Compound; Space group; Case; Method; Average volume per atom [Å3/atom]; lab value
Mo1 Nb1 S8 W2; #187; -; GFN1-xTB (tight binding); 17.0; -
ordered Ba0.5Sr0.5ZrO3; #65; -; r2SCAN; 14.5; -
Ga1 S4 V1; #63; +1.6% equibiaxial strain in (001); PET-OMAD-S (machine-learned potential); 20.9; -
NaOH; Pbcm; -; PBEsol; 9.6; NaOH (P21/m): volume = 10.98 Å³/atom (diffraction)
S8 Ti5 Tl1; #12; -; PET-OMAD-S (machine-learned potential); 17.8; -
Co1 Ru1 Si2 V2; #166; -0.5% equibiaxial strain in (0001); PBEsol; 14.2; -
Ca1 Co2 O4; #63; -; MACE-MPA-0 (machine-learned potential); 10.6; -
Zn5Sn7; I4mm; -; PBE; 24.0; -
Ca1 O2 Ru1 Se1; #123; pressure: 5 GPa; PBE; 15.5; -
ordered In0.25Ga0.75Te0.25Se0.75; #156; +0.75% equibiaxial strain in (0001); r2SCAN+rVV10; 27.5; -
ordered Na0.25Li0.75H2N; #5; pressure: 1.5 GPa; PBE; 8.6; -
Pt2TiCu9; P4/mmm; -; MACE-MPA-0 (machine-learned potential); 13.0; -
Cr1 F7 K3; #127; uniaxial strain ε = -1.5% along [100]; PBE; 16.5; -
Cu3TaSe4; P-43m; -; PBE; 23.6; -
rutile VO2; P42/mnm; -; PBEsol; 9.6; volume = 9.77 Å³/atom (diffraction)
Co1 Pt1 W2; #25; pressure: 8 GPa; PET-MAD-S 1.6 (machine-learned potential); 13.8; -